Simulation summary

Ta2ScYO8 (P2), O-site F (next to 2 Ta and 1 Y), 6.25% F-doped; r2SCAN; lattice constant a: 4.978 Å; lattice constant b: 5.718 Å; lattice constant c: 5.216 Å; mean distance from the doped site to its 3 nearest neighbours: 2.204 Å; change in volume per atom: 1.405 %
gamma-Bi2Pt, Bi-site In (site 1 of 3), 1 out of 18; PBE; lattice constant a: 6.681 Å; lattice constant c: 6.257 Å; mean distance from the doped site to its 3 nearest neighbours: 2.790 Å; change in volume per atom: -0.775 %
GeSi4C5 (I-4m2); PBE; lattice constant a: 3.136 Å; lattice constant c: 22.16 Å
InN, N-site O, 1 out of 18; PBE; lattice constant a: 3.587 Å; lattice constant c: 5.804 Å; mean distance from the doped site to its 4 nearest neighbours: 2.260 Å; change in volume per atom: 0.609 %
Al6NbTi (P4/mmm), Al-site Cd (next to 8 Al and 4 Nb), 1 out of 24; r2SCAN; lattice constant a: 3.845 Å; lattice constant c: 8.607 Å; mean distance from the doped site to its 12 nearest neighbours: 2.871 Å; change in volume per atom: 1.460 %
NbP (I41md); PBE; lattice constant a: 3.343 Å; lattice constant c: 11.43 Å; density: 6.441 g/cm³; mean distance to the nearest neighbour: 2.540 Å; mean distance from P to its 6 nearest neighbours: 2.544 Å; vs observed: a = 3.335, c = 11.379 Å (non-centrosymmetric tetragonal, 300 K, powder XRD), density 6.5 g/cm³ (tetragonal, 298 K)
La2O3 (P6/mmm), biaxially strained by +2% in the (0001) plane; PBEsol; lattice constant a: 6.425 Å; lattice constant c: 3.226 Å
WMo3N4 (P-6m2), O substituting for N (next to 3 Mo and 3 W), 1 in 16; PBEsol; lattice constant a: 2.834 Å; lattice constant c: 11.39 Å; mean distance from the doped site to its 6 nearest neighbours: 2.231 Å; change in volume per atom: 0.488 %
NiCo2Mo2 (I4/mmm); PBEsol; lattice constant a: 2.600 Å; lattice constant c: 18.25 Å; density: 9.920 g/cm³; mean distance to the nearest neighbour: 2.496 Å; shortest distance between two atoms: 2.436 Å
MoTaS3Se (P3m1); rev-vdW-DF2; lattice constant a: 3.279 Å; lattice constant c: 12.41 Å
Cd2Zn4S3Te3 (Cm), I substituting for Te (site 2 of 3), 1 in 9; r2SCAN; lattice constant a: 13.89 Å; lattice constant b: 4.219 Å; lattice constant c: 11.86 Å; mean distance from the doped site to its 4 nearest neighbours: 2.884 Å; change in volume per atom: 1.290 %
CuSe2 (Pa-3); PBEsol; lattice constant a: 6.049 Å; vs observed: a = 6.123 Å
GaIn4Sb5 (Cm); PBE; lattice constant a: 15.35 Å; lattice constant b: 4.647 Å; lattice constant c: 11.34 Å; density: 5.374 g/cm³; mean distance to the nearest neighbour: 2.803 Å; β of the conventional cell: 119.6 °
Ga4TeSeS2 (P3m1), Ga-site Sn (site 4 of 4), 1 out of 16; PBE+D3(BJ); lattice constant a: 3.807 Å; lattice constant c: 15.87 Å; mean distance from the doped site to its 4 nearest neighbours: 2.568 Å; change in volume per atom: 1.204 %
alpha-Si3N4, N-site S (site 4 of 4), 1 out of 16; PBEsol; lattice constant a: 7.851 Å; lattice constant c: 5.673 Å; mean distance from the doped site to its 3 nearest neighbours: 2.174 Å; change in volume per atom: 2.679 %
Al2AsSb (P3m1); PBEsol; lattice constant a: 4.176 Å; lattice constant c: 6.890 Å; density: 4.000 g/cm³; mean distance to the nearest neighbour: 2.520 Å; shortest distance between two atoms: 2.473 Å
B2 TiRu (Pm-3m), Ti-site Zn, 6.25% Zn-doped; r2SCAN; lattice constant a: 3.065 Å; mean distance from the doped site to its 8 nearest neighbours: 2.690 Å; change in volume per atom: -0.467 %
Ti3Hf2CN4 (R-3m); r2SCAN; lattice constant a: 3.112 Å; lattice constant c: 37.67 Å
NbTaAl2N4O2 (P1); PBEsol; lattice constant a: 5.409 Å; lattice constant b: 5.798 Å; lattice constant c: 5.806 Å
InBiSe2Te (R3m); PBE+D3(BJ); lattice constant a: 4.155 Å; lattice constant c: 28.44 Å; density: 7.139 g/cm³; mean distance to the nearest neighbour: 2.851 Å; mean spacing of the layers: 9.481 Å
Li3NbS4 (P-43m), Ga substituting for Li, 4.17% Ga; r2SCAN; lattice constant a: 6.096 Å; mean distance from the doped site to its 4 nearest neighbours: 2.539 Å; change in volume per atom: 1.548 %
chalcopyrite GaAgTe2; r2SCAN; lattice constant a: 6.399 Å; lattice constant c: 12.02 Å; vs observed: a = 6.301, c = 11.96 Å (chalcopyrite, 298 K)
Al2CaSi2 (P-3m1), Si-site As, 1 out of 12; PBEsol; lattice constant a: 4.148 Å; lattice constant c: 6.954 Å; mean distance from the doped site to its 4 nearest neighbours: 2.586 Å; change in volume per atom: 0.080 %
PdCo (P-6m2); PBEsol; lattice constant a: 2.654 Å; lattice constant c: 4.191 Å; density: 10.74 g/cm³; mean distance to the nearest neighbour: 2.596 Å; shortest distance between two atoms: 2.596 Å